crystal; space group; system; theory; remark; result; experimental value
V₂TiZr₃Ge₄; Amm2; -; r2SCAN+rVV10; -; volume 17.0 Å³/atom; -
cubic perovskite NbSrO₃; Pm-3m; -; r2SCAN meta-GGA; -; "lattice constant a 4.038 Å; density 5.762 g/cm³; mean distance to the nearest neighbour 2.186 Å; shortest distance from O to its first shell of neighbours 2.019 Å; longest distance from O to its first shell of neighbours 2.019 Å"; a = 4.02 Å (cubic perovskite)
NiMn₄C₂As; P-6m2; -0.8% (11-20) biaxial strain; DFT (PBEsol); -; "lattice constant a 2.876 Å; lattice constant c 11.45 Å; density 7.584 g/cm³; mean distance to the nearest neighbour 2.075 Å; shortest distance from C to its first shell of neighbours 1.927 Å; longest distance from C to its first shell of neighbours 1.977 Å"; -
O3-cobalt dioxide; -; -; HSE06+D3(BJ); -; largest spin moment on one atom 1.146 μB; -
Hg₃CdS₄; P-43m; cell parameters taken from MgHg₃S₄; HSE06 hybrid DFT; -; electron effective mass 0.08 m_e; -
Zr2Mo2CrC5; R3m; -2% uniaxial strain along [0001]; r2SCAN meta-GGA; -; "lattice constant a 3.183 Å; lattice constant c 37.34 Å; density 7.397 g/cm³; mean distance to the nearest neighbour 2.192 Å; shortest distance from C to its first shell of neighbours 2.122 Å; longest distance from C to its first shell of neighbours 2.309 Å"; -
Ni2PdAl; P4/mmm; -; r2SCAN meta-GGA; -; "elastic constant C12 168.4 GPa; elastic constant C13 154.8 GPa; elastic constant C33 266.0 GPa; elastic constant C44 128.0 GPa; largest spin moment on one atom 0.435 μB; Poisson's ratio (Hill average) 0.303"; -
PdCoFeV; Pmmm; -; PET-OMat-S (machine-learned potential); -; "shear modulus (Hill average) 99.22 GPa; Young's modulus (Hill average) 246.7 GPa; Poisson's ratio (Hill average) 0.243; longitudinal speed of sound in a polycrystal 5.706 km/s; transverse speed of sound in a polycrystal 3.323 km/s; elastic Debye temperature 472.0 K"; -
Ga₂TeS; P4/mmm; pressurized to 3 GPa; rSCAN; -; mean Fermi velocity 9.438 10⁵ m/s; -
Na2NiS2; Ibam; -; HISS; "not the ground state; doubtful: it relaxed to a cell whose proportions differ from the given one's by over 8%"; largest spin moment on one atom 1.605 μB; -
Bi₂Sr₃Se₄Te₂; R-3m; cell parameters taken from Sr₃Bi₂S₄Te₂; HSE06+D3(BJ); -; bulk modulus 67 GPa; -
Zn₂Cd₂MgO₅; I-4m2; -1.6% (001) biaxial strain; DFT (PBEsol); -; volume 13.4 Å³/atom; -